DFT results

With r2SCAN+rVV10, we obtain for GeCr2SiSe6 (R3) a net magnetization of 0.60 μB per atom. With PBEsol, we obtain for hexagonal Fe<sub>6</sub>Ga<sub>6</sub>Mg (P6/mmm) (remark: doubtful) a net magnetization of 0.83 μB per atom. With r2SCAN, we obtain for tetragonal AlFeLa<sub>2</sub>O<sub>6</sub> (P4/mmm) (at 20 GPa) (remark: doubtful) a net magnetization of 0.23 μB per atom. With PBE, we obtain for MnRu2Ge (Fm-3m) (remark: not the ground state) a net magnetization of 0.76 μB per atom. Calculations on monoclinic Ir<sub>2</sub>NbO<sub>8</sub>V (Pm) with PBEsol yield a net magnetization of 0.10 μB per atom. With PBEsol, we obtain for tetragonal CNi<sub>8</sub>O (P4/mmm) (+3% uniaxial strain along [001], other dimensions held) a net magnetization of 0.25 μB per atom. With r2SCAN, we obtain for Ca3Mn2O5 (Immm) a net magnetization of 0.72 μB per atom. With PBE, we obtain for MnFeCo3Pd3 (P4mm) (-0.8% biaxial strain in the (001) plane) a net magnetization of 1.60 μB per atom. With PBE, we obtain for orthorhombic Cl<sub>4</sub>MnNa<sub>2</sub> (Pbam) (+3% uniaxial strain along [001]) a net magnetization of 0.71 μB per atom. Calculations on V2S3Se (P3m1) with PBE+D3(BJ) yield a net magnetization of 0.04 μB per atom. With r2SCAN, we obtain for orthorhombic FeMg<sub>2</sub>Mo<sub>2</sub>O<sub>8</sub> (Cmce) a net magnetization of 0.15 μB per atom. Calculations on tetragonal CoMnNi<sub>3</sub>Pt<sub>3</sub> (P-4m2) with LDA yield a net magnetization of 0.00 μB per atom. Calculations on tetragonal C<sub>2</sub>Co<sub>3</sub>Fe<sub>3</sub>Mg<sub>2</sub> (P4mm) with PBE yield a net magnetization of 0.51 μB per atom. Calculations on tetragonal Fe<sub>4</sub>Ni<sub>7</sub>Pt<sub>5</sub> (P-4m2) (+3% shear strain between [100] and [001]) with PBEsol yield a net magnetization of 1.17 μB per atom. Calculations on tetragonal B<sub>2</sub>FeNi (I-4m2) with PBE yield a net magnetization of 0.28 μB per atom. With vdW-DF-cx, we obtain for orthorhombic Fe<sub>4</sub>Ru (Fmmm) (+5.4% shear strain between [001] and [100]) a net magnetization of 1.97 μB per atom. Calculations on Cs2RbNi3F9 (P63/mmc) with r2SCAN yield a net magnetization of 0.00 μB per atom. Calculations on hexagonal AsMnRu (P-62m) (+1.5% biaxial strain in the (0001) plane) with PBEsol yield a net magnetization of 1.33 μB per atom. Experiment gives unstrained AsMnRu (Fe2P type, P-62m) a saturation moment per atom of 1.3 μB. Calculations on rhombohedral MnS (R-3m) (+0.8% uniaxial strain along [0001]) with WC yield a net magnetization of 0.00 μB per atom. Calculations on monoclinic MnSi<sub>2</sub>V (P2<sub>1</sub>) with PBEsol yield a net magnetization of 0.18 μB per atom. Calculations on CoNiC2 (P4/mmm) with PBE yield a net magnetization of 0.23 μB per atom. With r2SCAN+rVV10, we obtain for hexagonal BiCr<sub>2</sub>P (P-6m2) a net magnetization of 1.65 μB per atom. Calculations on tetragonal Ba<sub>2</sub>FeMnO<sub>6</sub> (P4/mmm) (+3% biaxial strain in the (001) plane, other dimensions held) with PBEsol yield a net magnetization of 0.69 μB per atom. Calculations on tetragonal CCrNTi (P4/mmm) with PW91 (remark: not the ground state) yield a net magnetization of 0.51 μB per atom. With PBEsol, we obtain for monoclinic Cr<sub>2</sub>KNaSe<sub>4</sub> (C2/m) (spins alternating (010) planes) a net magnetization of 0.00 μB per atom. Calculations on cubic CuRh (Pm-3m) with r2SCAN yield a net magnetization of 0.59 μB per atom. Calculations on inverse Heusler CoGeMn<sub>2</sub> (F-43m) with LDA (remark: doubtful) yield a net magnetization of 0.74 μB per atom. In experiments on it, the saturation moment per atom is 0.7475 μB (polycrystal, 5 K, SQUID). With HSE06, we obtain for skutterudite EuRu4P12 a net magnetization of 0.40 μB per atom. As measured, EuRu4P12 (Im-3) has a saturation moment per atom of 0.35 μB (filled skutterudite, single crystal, 2 K, near saturation at 0.3 T). With MS2, we obtain for cubic F<sub>6</sub>FeKRb<sub>2</sub> (Fm-3m) a net magnetization of 0.50 μB per atom. Calculations on CuAu-I-type MnPt (+3% uniaxial strain along [001]) with PBEsol yield a net magnetization of 0.00 μB per atom. Calculations on tetragonal Ba<sub>2</sub>CuO<sub>6</sub>Te (I4/mmm) with PBE yield a net magnetization of 0.10 μB per atom. With PBE, we obtain for rhombohedral Cr<sub>2</sub>N<sub>5</sub>Ti<sub>2</sub>Zr (R3m) a net magnetization of 0.43 μB per atom.